cubic trivanadium silicide
functional: r²SCAN
formation energy per atom: -0.50 eV atom⁻¹
measured: formation enthalpy = -163.3 kJ/mol (powder, 298.15 K, fluorine bomb combustion calorimetry)

CHf₄N₃ (space group R3̄m, rhombohedral)
functional: PBEsol
formation energy per atom: -1.77 eV atom⁻¹

Al₄GaP₅ (space group I4̄, tetragonal)
functional: PET-OMat-S (machine-learned potential)
formation energy per atom: -0.59 eV atom⁻¹

Mo₂S₃Se, two-dimensional (2D) nanosheet
functional: SevenNet-l3i5 (machine-learned potential)
formation energy per atom: -0.84 eV atom⁻¹